DFT results

TiTaNbC3 in P3m1 by PET-MAD-S 1.6 (machine-learned potential) => ΔE_f -0.9 eV atom⁻¹
In2AlSbAs2 in I-4m2, neutral Al vacancy defect, under -3% of biaxial strain in the (001) plane (on the ordered crystal's own axes), 30-atom cell, from the pure elements by PBE+D3(BJ) (remark: doubtful: it includes the strain energy of another functional's geometry) => E_f 3.0 eV
In2GaAl2P5 in Cm, neutral Al vacancy defect (site 2 of 2), 30-atom cell by PBEsol (remark: doubtful: the moment doesn't fit the electron count, so bands are partly filled on this k-mesh) => net spin magnetic moment per cell 1.375 μB, max. atomic spin moment m_s 0.179 μB
(0 0 1) AuGa surface in Pnma, 9.7 Å film by MACE-MPA-0 (machine-learned potential) => surface energy γ 0.6 J/m^2
Mo2S3Se in P21/m, sheet, 1 layer by LDA (remark: doubtful) => IP 5.8 eV
ordered GeSe0.5S0.5 in Pm by rev-vdW-DF2 => crystallographic density D_x 4.821 g/cc, average nearest-neighbor distance 2.558 Å, Se–neighbour distance averaged over the 3 closest atoms 2.696 Å, S–neighbour distance averaged over the 3 closest atoms 2.535 Å
(1 0 0) BAl2P2As surface in Imm2, 7.3 Å film by PBEsol => EA 4.7 eV
NbW3S8 in Pmm2, P substituting for S (site 3 of 4), 1 in 16 by PBE+D3(BJ) (remark: doubtful) => electronic density of states near the Fermi level (within about 0.4 eV) 0.335 states/eV per atom
In2Ga2AsSb3 in P1, Ti atom occupying a Ga lattice site (next to 4 Sb), 1 in 8 by r²SCAN => substitutional energy 0.7 eV
ZrTa5C6 in P-3m1, Sc atom occupying a Ta lattice site (site 3 of 3), 20% Sc by r²SCAN => electronic density of states near the Fermi level (within about 0.4 eV) 0.246 states/eV per atom
Zr2TaTiSi8 in C222 by PET-OMat-S (machine-learned potential) => isotropic aggregate V_S 4.222 km/s, Debye temperature from elastic constants 556.0 K
FeCo2NiB2 in Cm by PBEsol => magnetic moment per atom 0.6 μ_B/atom
TaNbC in P3m1 by PBE => electronic density of states near the Fermi level (within about 0.2 eV) 0.281 states/eV per atom
CoAl2 in I4/mmm, (001) surface, 16.6 Å film by PBE => surface energy γ 1.7 J/m^2
Ti3MoN2 in Imm2 by MACE-MPA-0 (machine-learned potential) => G_H 91.10 GPa, E_Hill 233.4 GPa, Poisson's ratio (Hill) 0.281, polycrystalline longitudinal elastic wave velocity v_l 7.118 km/s, isotropic aggregate V_S 3.928 km/s, Debye temperature from elastic constants 560.9 K
Cs4PBr in R-3m by PET-OMat-S (machine-learned potential) => ΔE_f -0.7 eV atom⁻¹
(11-20) Na2PdC2 surface in P-3m1, 6.7 Å film by PBEsol => calculated energy gap 0.5 eV [measured: bulk Na2PdC2 (P-3m1): smallest direct gap 2.09 eV (powder, diffuse reflectance)]
BiSbSe3 in R3m, sheet, 2 layers by PBE+D3(BJ) => cleavage energy E_cl 0.4 J/m^2
Cd3Hg2S3Se2 in R3m by PBE => calculated energy gap 0.0 eV
Nb2WV3C3 in R3 by PBEsol => ΔE_f -0.5 eV atom⁻¹
(1 1 0) Ti2CN surface in P4/mmm, 6.4 Å film by PBE => electron work function 3.5 eV
(1 0 0) CuSnO2 surface in P4/nmm, 7.6 Å film by PBEsol => electron work function 4.6 eV
(1 1 0) D03 triiron aluminide surface, 6.0 Å film by LDA (remark: doubtful: it includes the strain energy of another functional's geometry) => surface energy γ 2.9 J/m^2
InTe in Fm-3m, (001) surface, 12.3 Å film by PBEsol => electronic density of states near the Fermi level (within about 0.2 eV) 0.404 states/eV per atom